Simulation summary

We ran r²SCAN+SOC on Ba1 Cr1 S2 (space group #129) (+3% biaxial strain in (001), no Poisson relaxation) and found that its net spin moment is 1.0 μ_B/atom.

We ran DFT-HSE06 on Al1 Ga1 In1 Sb3 (space group #8) (uniaxial strain ε = -1.5% along [001]) and found that its lowest ω_opt(Γ) (< 0 if imaginary) is 52.27 cm⁻¹.

We ran DFT-r2SCAN on In1 Ir7 (space group #225) and found that its modulus of rigidity (Hill average) is 181.2 GPa, its Young's modulus E in the Hill approximation is 458.8 GPa, its elastic stiffness constant C11 is 504.6 GPa, its elastic stiffness constant C12 is 238.0 GPa, its elastic stiffness constant C44 is 222.5 GPa and its Hill-averaged Poisson ratio is 0.266.

We ran DFT-r2SCAN on Be3 N2 (space group #194) ((0001) biaxial strain, ε = +3%) and found that its volume is 7 A^3/atom. Experiment gives unstrained Be3 N2 (Ia-3) a volume of 6.75 Å³/atom (diffraction).

We ran SevenNet-l3i5 (machine-learned potential) on Ge2 O6 Sn1 Zn1 (space group #146) (R3 atomic arrangement with 29% mixed pairs) and found that its volume is 12 A^3/atom.

When AuSnBi (space group I4mm) is calculated with DFT (LDA), the volume is 24 A^3/atom.

When Ca1 Cu1 Ru1 Si2 (space group #119) ((001) biaxial strain, ε = -1%) is calculated with DFT-PBEsol (remark: doubtful), the energy difference ΔE with respect to the unstrained lattice is 1.573 meV/atom.

We ran MACE-MPA-0 (machine-learned potential) on Pb2ScBiSn2O9 (space group Cmmm) (remark: without LO-TO splitting) and found that its highest phonon wavenumber at q = 0 (without LO–TO splitting) is 735 cm⁻¹.